ordered In0.6Ga0.4As0.2Sb0.8 [R3m, rhombohedral], -1.5% uniaxial strain along [0001] | HISS+SOC | calculated E_gap: 0.27 eV
Ti3Cu2Al [P4/mmm, tetragonal] | r²SCAN | calculated E_gap: 0.00 eV
NaKSeO4 [I-4, tetragonal] | HSE | calculated E_gap: 5.85 eV
V2Cu3Ir3 [P-6m2, hexagonal], on the lattice of V2Ru3Ir3 | HSE | calculated E_gap: 0.00 eV
ordered AlP0.5As0.25Sb0.25 [R3m, rhombohedral] | r2SCAN50 | calculated E_gap: 2.88 eV
Ga3Al2AsP4 [Imm2] | HSE | calculated E_gap: 2.16 eV
ordered AlOI0.75Br0.25 [Cm, monoclinic] | DD-r2SCANH+SOC | calculated E_gap: 3.33 eV
Sr2IrAuC [P4/mmm, tetragonal] | HSE | calculated E_gap: 0.00 eV
SrZn2O3 [Immm] | MS1 | calculated E_gap: 1.55 eV
RhPtZnSn [Pmmm, orthorhombic] | GGA-PBEsol | calculated E_gap: 0.00 eV
PbZnTe2 [P-4m2] | HSE | calculated E_gap: 0.72 eV
LaCu2Zn2 [I4/mmm, tetragonal], +2% biaxial strain in the (110) plane | HSE | calculated E_gap: 0.00 eV
Ta3Nb2Au [P4/mmm] | GGA-PBEsol | calculated E_gap: 0.00 eV
GaAlN2 [R-3m], +3% shear strain between [0001] and [1-100] | HSE | calculated E_gap: 3.51 eV
Al2Te5 [Cmc21], +2% biaxial strain in the (001) plane | HSE06+D3 | calculated E_gap: 1.57 eV
CdO [Pm-3n, cubic] | evGW0@r2SCAN | calculated E_gap: 0.84 eV; vs experiment: CdO (phase not stated): band gap = 0.84 eV (low-temperature data where available)
wurtzite ZnTe [P63mc], +1.2% shear strain between [11-20] and [0001] | HSE | calculated E_gap: 2.26 eV; vs experiment: ZnTe (P63mc): band gap = 2.3 eV (nanostructure, micro-photoluminescence of single nanowires at room temperature)
ZnZrF6 [R-3, rhombohedral], +1.6% uniaxial strain along [0001] | HSE | calculated E_gap: 8.78 eV
Ta2TiSi2C5 [P3m1, trigonal], -4.5% biaxial strain in the (11-20) plane | HSE | calculated E_gap: 0.00 eV
Ca2YGa3 [P4/mmm, tetragonal] | HISS | calculated E_gap: 0.00 eV
Sr6SnGeNF [F-43m, cubic], on the lattice of Sr6SnPbNF | r2SCAN0 | calculated E_gap: 1.19 eV
NaCl-type BaO, at 2 GPa | TPSS | calculated E_gap: 2.00 eV; vs experiment: BaO (rocksalt, Fm-3m) at ambient pressure: band gap = 4.0 eV
Ga2AlP3 [I-4m2, tetragonal] | HSE | calculated E_gap: 2.29 eV
YScGa2N4 [P4mm] | r²SCAN | calculated E_gap: 0.91 eV
ordered HfTa0.5Nb0.5C2 [P2/m, monoclinic] | optB86b-vdW | calculated E_gap: 0.00 eV
BeCdGeS3O [P1, triclinic], +1% biaxial strain in the (010) plane | GGA-PBEsol | calculated E_gap: 1.75 eV
AuAg4In [Pm, monoclinic] | N12 | calculated E_gap: 0.00 eV
ordered In0.25Ga0.5Al0.25As [Pmm2, orthorhombic], +1.6% biaxial strain in the (001) plane | HSE | calculated E_gap: 1.18 eV
CaPb2F6 [Immm, orthorhombic], on the lattice of SrPb2F6 | GGA-PBEsol | calculated E_gap: 4.34 eV
LiNbO3 [P4mm, tetragonal] | HSE | calculated E_gap: 3.48 eV; vs experiment: LiNbO3 (R3c): optical gap = 3.8 eV (single crystal, approximate, absorption edge at 330 nm)
In4AuSb2As3 [Imm2, orthorhombic] | GGA-PBEsol | calculated E_gap: 0.00 eV
Be3CdS3Se [R3m, rhombohedral] | SOGGA11-X | calculated E_gap: 3.69 eV